We ran rVV10 on Sn-site Ga (Ga_Sn) (site 1 of 3) in intermetallic CaNb₆Sn₆ (No. 191) (1-in-12 replacement) and found that its DOS within ~0.4 eV of E_F is 0.597 states/eV per atom.

When the intermetallic TaPd₂Cu(100) surface (No. 139) (slab thickness = 7.7 Å) is calculated with mBEEF (remark: doubtful: it includes the strain energy of another functional's geometry), the E_surf is 2.11 J m⁻².

When the neutral La self-interstitial (Laᵢ) in intermetallic Ba₃LaAg₄ (No. 123) (32 atoms per supercell) is calculated with vdW-DF-cx, the DOS within ~0.4 eV of E_F is 0.844 states/eV per atom.

When intermetallic Ti₈Al₅Ga (No. 71) is calculated with DFT-PBEsol, the bulk modulus B is 124 GPa.

When cadmium zinc selenide (CdZnSe₂) (No. 31) is calculated with hybrid DFT (HSE06), the computed maximum gap around the Fermi energy is 1.818 eV and the computed highest occupied to lowest unoccupied eigenvalue gap is 1.818 eV. In the lab, CdZnSe2 (alloy, F-43m) shows a band gap of 2.1 eV (experimental value quoted from Adachi's 2009 compilation).

When pseudo-hollandite TlCr₅S₈ is calculated with hybrid DFT (HSE06) (remark: not the ground state), the computed maximum gap around the Fermi energy is 1.621 eV, the computed highest occupied to lowest unoccupied eigenvalue gap is 1.621 eV and the maximum local spin moment is 2.982 μB.

We ran DFT-PBEsol on a (010)-oriented film of intermetallic AuAg₄Sn (thickness t ≈ 9 Å (ordered-cell indices), Ga substitution at the outermost Sn sites) and found that its average nearest-neighbor distance is 2.746 Å, its thickness between the outermost atoms is 7.459 Å and its nearest-neighbour distance from a substitution site to the rest of the slab is 2.651 Å.

When neutral Al on the Ti site (Al_Ti) in intermetallic TiFe₃Al₂ (No. 123) (24 atoms per supercell) is calculated with DFT-PBEsol, the DOS within ~0.4 eV of E_F is 1.070 states/eV per atom, the spin polarization near the Fermi level is -47.73 %, the total spin magnetic moment of the cell is 6.049 μB and the maximum local spin moment is 0.878 μB.

We ran r2SCAN+SOC on the intermetallic Mg₃LaY₂Ir₃(010) surface (No. 38) (slab thickness = 12.5 Å) (remark: doubtful: it includes the strain energy of another functional's geometry) and found that its E_surf is 1.32 J m⁻².

We ran MACE-MPA-0 (machine-learned potential) on intermetallic Pd₆Au₅Al (No. 71) and found that its arithmetic mean of the Voigt and Reuss shear moduli is 34.83 GPa, its VRH Young's modulus is 96.60 GPa, its Poisson's ratio (Voigt–Reuss–Hill average) is 0.387, its longitudinal sound speed in the polycrystalline material is 3.681 km/s, its transverse acoustic velocity v_T in polycrystalline form is 1.582 km/s and its Debye temperature (elastic) is 209.4 K.

When Se-site Cl (Cl_Se) (site 1 of 2) in Sn₃S₄Se₂ (No. 156) (1-in-14 replacement) is calculated with HSE06+D3(BJ), the computed maximum gap around the Fermi energy is 1.424 eV and the computed highest occupied to lowest unoccupied eigenvalue gap is 0.000 eV.

We ran optB86b-vdW on the neutral Cu self-interstitial (Cuᵢ) in intermetallic CaMg₂Cu₂ (No. 139) (25 atoms per supercell) and found that its DOS within ~0.4 eV of E_F is 0.471 states/eV per atom.

We ran r2SCAN+rVV10 on InCr3VTe8 (R3m) and found that its DOS within ~0.4 eV of E_F is 0.314 states/eV per atom, its spin polarization near the Fermi level is 74.52 % and its maximum local spin moment is 3.255 μB.

When Hf-site Ag (Ag_Hf) in rocksalt hafnium(III) nitride (1-in-27 replacement) is calculated with DFT (r2SCAN), the lattice parameter a is 4.534 Å, the average bond length at the dopant site (6 nearest neighbors) is 2.399 Å and the change in cell volume per atom is 0.601 %.

We ran WC on the (0001) face of zirconium titanium germanide (ZrTi₆Ge₄) (No. 166) (slab thickness = 7.0 Å) and found that its work function φ is 4.40 eV.

When Rh2O3(II)-type diiron trioxide is calculated with DFT (r2SCAN), the maximum local spin moment is 4.075 μB. As measured, Fe2O3 (α, corundum, R-3c) has an ordered moment of 5 μB (for Fe).

We ran PET-OMat-S (machine-learned potential) on NiPtAgCuAl₄ (No. 25) and found that its atomic volume is 14.5 Å^3/atom.

We ran PET-OMAD-S (machine-learned potential) on Ti5Se2S2 (C2/m) and found that its bulk modulus B is 70 GPa.

We ran hybrid DFT (HSE06) on intermetallic NiIn₂ (No. 70) (remark: doubtful: it includes the strain energy of another functional's geometry) and found that its formation energy per atom is -0.20 eV atom⁻¹.

When Pt12AgZn3 (P4/mmm) is calculated with DFT-PBEsol, the DOS within ~0.4 eV of E_F is 0.772 states/eV per atom.

We ran r2SCAN+rVV10 on scandium zirconium silicide (ScZrSi) (No. 129) and found that its formation energy per atom is -0.69 eV atom⁻¹.

We ran DFT (r2SCAN) on Au-site In (In_Au) (next to 10 Au and 2 Ni) in intermetallic NiAu₇ (No. 225) (1-in-28 replacement) and found that its lattice parameter a is 8.135 Å, its average bond length at the dopant site (12 nearest neighbors) is 2.876 Å and its change in cell volume per atom is 0.673 %.

We ran PBEsol+DMFT on intermetallic Nb₂CrCo (No. 123) and found that its largest screened d-shell local moment in the paramagnetic phase is 0.495 μB, its largest instantaneous d-shell magnetic moment is 1.844 μB and its QP mass enhancement is 1.492.

We ran optB88-vdW on neutral Se on the W site (Se_W) (next to 5 S and 1 Se) in TaW₃S₇Se (No. 6) (24-atom simulation cell, with respect to the elemental phases) (remark: doubtful: it includes the strain energy of another functional's geometry) and found that its ΔE_f is 6.06 eV.